Simulation summary

We ran PET-OMat-S (machine-learned potential) on intermetallic Ta$_2$PtGa$_3$ (R$\bar{3}$m) and found that its volume is 15.8 Å³/atom.
We ran HSEsol on C15 LaNi$_2$ and found that its volume is 15.7 Å³/atom. In experiments on it, the volume is 16.56 Å³/atom (diffraction).
We ran OFR2 on SrZnPtO4 (P2/m) and found that its volume is 13.8 Å³/atom.
When the zinc chromium fluoride ZnCrF$_6$ (R$\bar{3}$) is calculated with r²SCAN, the volume is 11.9 Å³/atom.
When intermetallic TiNbWAl (P4mm) (at 5 GPa) is calculated with vdW-DF3-opt2, the volume is 15.8 Å³/atom.
We ran GGA-PBEsol on the rhenium cobalt germanide ReCoGe (P6$_3$/mmc) and found that its volume is 12.7 Å³/atom.
We ran r²SCAN on intermetallic Mg$_4$LaCd (P4/mmm) and found that its volume is 24.7 Å³/atom.
We ran PET-OMat-S (machine-learned potential) on zinc telluride (Pmmn) and found that its volume is 32.3 Å³/atom. Experiment gives ZnTe (F-43m) a volume of 28.22 Å³/atom (diffraction).
When the hafnium niobium vanadium carbide HfNbV$_2$C$_4$ (Pmm2) is calculated with r²SCAN+SOC, the volume is 10.4 Å³/atom.
We ran HSE on the silver bromide AgBr$_3$ (R$\bar{3}$m) and found that its volume is 32.8 Å³/atom.
When TaVGe$_2$Si$_2$ (Amm2) is calculated with r²SCAN, the volume is 14.5 Å³/atom.
When In$_2$Al$_3$As$_4$Sb (Cm) is calculated with r²SCAN, the volume is 26.1 Å³/atom.